{"formula": "H_O in a-InZnO (In:Zn = 1:5)", "xc": "HSE06 (relaxed in HSE06)", "remark": "a learned potential made the glass; not checked against measurements", "standard deviation over sites of the lowest single-hop barrier (charge +1, H moves among the metals) [eV]": 0.62}
{"formula": "splitting of chemisorbed SiCl₂ into adsorbed SiCl and a chlorine adatom on Si-terminated Mo₃Si(110)", "xc": "rev-vdW-DF2", "remark": "this method missed its lab check", "activation barrier from the adsorbed reactant [eV]": 0.42, "energy of the transition state relative to the gas-phase reactant [eV]": -1.96}
{"formula": "InP(100)-(2×2), ending in P dimers with one H each", "case": "etch step *In + *PH + HF(g) + HF(g) → *In-F + *PH-H + HF(g) (HF splitting its H-F bond over In and PH, with a second HF as the proton's relay), surface area of 1.39 nm² per cell", "xc": "r²SCAN+rVV10", "remark": "not checked against measurements", "activation barrier (from the adsorbed state) [eV]": 0.76, "transition-state energy (relative to the separated reactants) [eV]": -0.29, "reverse barrier (from an intermediate) [eV]": 0.94}
{"formula": "tetragonal tungsten disilicide", "case": "r2SCAN-optimized geometry", "xc": "r²SCAN + SOC + Boltzmann transport with a constant mean free path", "remark": "the same calculation in r2SCAN missed its lab check", "ordinary weak-field Hall coefficient at 295 K (negative if electron-like) (field along a) [×10⁻¹⁰ m³/C]": -12.2, "ordinary weak-field Hall coefficient at 295 K (negative if electron-like) (field along c) [×10⁻¹⁰ m³/C]": 33.3, "ordinary weak-field Hall coefficient at 295 K (negative if electron-like) (averaged over directions) [×10⁻¹⁰ m³/C]": 2.99}
{"formula": "gaseous IrF", "case": "name: iridium monofluoride", "xc": "ωB97X-D3(BJ)", "Ir-F distance [Å]": 1.865}
{"formula": "NaIrO3", "sg": "Cmcm", "case": "r2SCAN structure, axes a < c < b", "xc": "r2SCAN meta-GGA", "product ρλ of resistivity and mean free path (constant mean free path, along a) [×10⁻¹⁶ Ω m²]": 8.44, "product ρλ of resistivity and mean free path (constant mean free path, along b) [×10⁻¹⁶ Ω m²]": 896, "product ρλ of resistivity and mean free path (constant mean free path, along c) [×10⁻¹⁶ Ω m²]": 14.6, "product ρλ of resistivity and mean free path (constant mean free path, from the conductivity's mean over directions) [×10⁻¹⁶ Ω m²]": 16.0}
{"formula": "molybdenum phosphide", "sg": "P6̄m2, no. 187", "case": "freestanding 0.81-nm-diameter nanowire oriented along the [101̄0] direction, 20 atoms per unit cell, composition Mo₁₀P₁₀", "expt.": "undoped MoP (P-6m2): band gap = 0 eV (a metal, no gap)", "xc": "r2SCAN meta-GGA", "remark": "partly reconstructed from the ideal cut; another spin state competes", "computed band gap [eV]": 0.08}
{"formula": "nickel monoaluminide", "sg": "Pm3̄m, no. 221", "case": "Si_Ni", "xc": "RPBE on r²SCAN geometries", "remark": "not checked against measurements", "solution energy (against bulk Si and bulk Ni) [eV]": 1.98}
{"formula": "AlN(0001) slab in which three of every four top aluminum atoms carry NH₂ and the fourth carries NH₃", "case": "aniline adsorbed, 10 Pa gas pressure, 1.00 nm² cell", "xc": "transition-state theory on ωB97M-V//r²SCAN+rVV10", "remark": "not checked against measurements; the polar slab has an unscreened field", "log10 of the equilibrium fractional coverage by the intact molecule, ignoring reactions (250 °C)": -6.3}
{"formula": "silicon solute at the Σ3[11̄0](112) symmetrical tilt grain boundary in body-centered cubic tungsten", "case": "substitutional at a W site 1.4 Å from the GB plane, one solute per 0.74 nm²", "xc": "r2SCAN meta-GGA", "remark": "this method missed its lab check", "segregation energy from a substitutional site in bulk W (negative if bound) [eV]": -0.41}
{"formula": "Al(C₂H₅)₂I adsorbed on the Al-terminated (110) surface of γ-TiAl", "xc": "RPBE//rev-vdW-DF2", "remark": "the same calculation in rev-vdW-DF2 missed its lab check; some starts fell apart, so it may be short-lived", "adsorption energy (negative if bound) [eV]": -0.35, "formation energy (against Al(s), CH4(g), HI(g) and H2(g)) [eV]": 1.88}
{"formula": "gaseous trimethoxyphosphine (P(OMe)3)", "case": "O atom (bonded to C and P; one of 3 alike), isolated gas-phase molecule", "xc": "PBEsol ΔSCF on r²SCAN+rVV10 geometries", "core-level O 1s binding energy (from the vacuum level, calibrated to one measured line) [eV]": 538.33, "core-level O 1s binding-energy shift (relative to O bonded to 2 H in gaseous H2O) [eV]": -1.57}
{"formula": "Rh₃Si₄", "sg": "Pnma, no. 62", "xc": "optB88-vdW//rev-vdW-DF2", "remark": "not checked against measurements", "harmonic free energy of formation at 200 °C [eV/atom]": -0.607, "harmonic free energy of formation at 300 °C [eV/atom]": -0.607, "harmonic free energy of formation at 400 °C [eV/atom]": -0.607}
{"formula": "gaseous Ru(CO)3(tBu-dad)", "case": "name: tricarbonyl(1,4-di-tert-butyl-1,4-diazabutadiene)ruthenium", "xc": "binary-encounter-Bethe (BEB) theory on Hartree-Fock orbitals with an ωB97M-V threshold", "remark": "not checked against measurements; Hartree-Fock's electronic state may differ from DFT's", "total electron-impact ionization cross section at 50 eV [Å²]": 36.7, "total electron-impact ionization cross section at 70 eV [Å²]": 40.0, "total electron-impact ionization cross section at 100 eV [Å²]": 39.8, "total electron-impact ionization cross section at 200 eV [Å²]": 32.7, "total electron-impact ionization cross section at 500 eV [Å²]": 19.7, "total electron-impact ionization cross section at 1000 eV [Å²]": 12.0}
{"formula": "SiI adsorbed on Si-terminated CoSi2(111)", "xc": "RPBE//rev-vdW-DF2", "remark": "the same calculation in rev-vdW-DF2 missed its lab check", "formation energy (against SiH4(g), HI(g) and H2(g)) [eV]": -1.22}
{"formula": "Hf-doped rutile TiO₂ (4 Hf replacing Ti in 8 formula units)", "case": "fixed-strain, single-domain calculation at 0 K on one stress-free quasirandom Cm structure, a ≤ b in the ideal rutile basis", "xc": "r²SCAN+rVV10 with PBEsol's Born charges and ε∞", "remark": "this method missed its lab check; the cell is polar, so this may be a frozen ferroelectric's response; undoped rutile TiO2 comes out much too soft", "permittivity between fields of ±1 MV/cm (along c)": 99.1, "polarization induced by 1 MV/cm (along c, in the stiffer sense) [μC/cm²]": 8.23, "energy density stored at 1 MV/cm (along c, in the stiffer sense) [J/cm³]": 3.98, "polarization induced by 1 MV/cm (along c, in the softer sense) [μC/cm²]": 9.14, "energy density stored at 1 MV/cm (along c, in the softer sense) [J/cm³]": 4.54}
{"formula": "Mo₃Al", "sg": "Pm3̄n, no. 223", "case": "V_Al", "xc": "r2SCAN meta-GGA", "relaxation volume (216-site supercell) [Å³]": -6.0, "distance from the vacant site to the nearest Mo atom [Å]": 2.71}
{"formula": "α-cristobalite SiO2(101) with 4.9 single silanols per nm²", "case": "surface O atom (bonded to H and Si, and to W of the adsorbate; donating an H bond to O; 0.1 Å below the adsorbate-free surface's top heavy atom) beside the adsorbed product of the step O-WCl4* + H2O → O-WCl3(OH)* + HCl (earlier: WCl5 binds at O-H and loses Cl as HCl), coverage 0.61 per nm²", "xc": "PBEsol ΔSCF on r²SCAN+rVV10 geometries", "remark": "its lab check passed, but had no case like this; the product may have lower forms", "core-level O 1s binding energy (from the vacuum level of the adsorbate-free surface, calibrated to one measured line) [eV]": 539.14, "core-level O 1s binding-energy shift (relative to the substrate's own line) [eV]": 1.20}
{"formula": "rutile-structured TiO₂ with 2 gallium substituted for titanium and 1 missing oxygen atom per 8 formula units", "case": "(110) epilayer, -2% biaxial strain, most stable atomic arrangement identified, sp. gr. Cm, ideal rutile crystal axes chosen so that a ≤ b", "xc": "DFT (PBEsol)", "remark": "the same calculation in r2SCAN+rVV10 missed its lab check; for one orientation of the dopants; the cell is polar, so this may be a frozen ferroelectric's response; r2SCAN+rVV10 missed a lab check of how strain shifts anatase's soft mode; undoped rutile TiO2 comes out much too soft", "soft-mode frequency along a [cm-1]": 59, "soft-mode frequency along b [cm-1]": 59, "soft-mode frequency along c [cm-1]": 288, "soft-mode share of the ionic permittivity along a": 0.61, "soft-mode share of the ionic permittivity along b": 0.61, "soft-mode share of the ionic permittivity along c": 0.22}
{"formula": "model 2 of the SiO₂/Si(001) interface", "case": "Si dangling bond (backed by three Si, a centre of the Pb family) near the interface, 1.2 Å into the Si from interface 2, total charge 0, reaction: Si-H + HF → Si-F + H2", "xc": "r2SCAN meta-GGA", "remark": "one path at one site in one model; not checked against measurements", "energy of the initial state relative to the neutral passivated site alone and HF in the gas [eV]": -0.09, "energy of the transition state relative to the neutral passivated site alone and HF in the gas [eV]": 1.48, "reaction energy from separated reactants to separated products [eV]": -0.80}
{"formula": "acetic acid on the clean MgO(100) surface", "case": "molecular adsorption, coverage 0.71 nm⁻²", "xc": "r²SCAN+rVV10", "remark": "at best metastable, as a reacted form is lower in r2SCAN+rVV10", "adsorption energy (negative if bound) [eV]": -0.62}
{"formula": "gaseous MoHCl2", "case": "name: dichlorohydridomolybdenum", "xc": "CCSD(T)//ωB97X-D3(BJ)", "remark": "not checked against measurements", "vertical ionization energy [eV]": 8.92, "adiabatic ionization energy [eV]": 8.73, "vertical electron affinity [eV]": 1.82, "adiabatic electron affinity [eV]": 2.49, "anion vertical detachment energy [eV]": 2.89}
{"formula": "F-terminated β-Ga₂O₃(010) (11.6 F/nm²)", "case": "ligand transfer F* + GeCl4 → Cl* + GeFCl3, which hands Cl to a top Ga atom (originally bonded to 3 F and 2 O), surface area of 1.37 nm² per cell", "xc": "transition-state theory on HSE06-D3(BJ)//r²SCAN+rVV10", "remark": "r2SCAN+rVV10 missed its lab check on barriers; the products lie above the transition state; the surface is metastable, as it has a lower form", "log10 of the rate of crossing the barrier in s⁻¹ (from the gas at 1 Torr, per free site, 150 °C)": 2.9, "log10 of the rate of crossing the barrier in s⁻¹ (from the gas at 1 Torr, per free site, 250 °C)": 2.4, "log10 of the rate of crossing the barrier in s⁻¹ (from the gas at 1 Torr, per free site, 350 °C)": 2.0, "log10 of the rate constant of crossing the barrier in s⁻¹ (from the adsorbed state, 150 °C)": 6.6, "log10 of the rate constant of crossing the barrier in s⁻¹ (from the adsorbed state, 250 °C)": 7.8, "log10 of the rate constant of crossing the barrier in s⁻¹ (from the adsorbed state, 350 °C)": 8.5}
{"formula": "the reaction Ti(NH2)CpCl2* → TiCpCl2* + NH2* on N/Ti-terminated TiN(100)", "xc": "RPBE//rev-vdW-DF2", "remark": "this method puts whole depositions too far uphill", "reaction energy (each species adsorbed separately) [eV]": 0.16}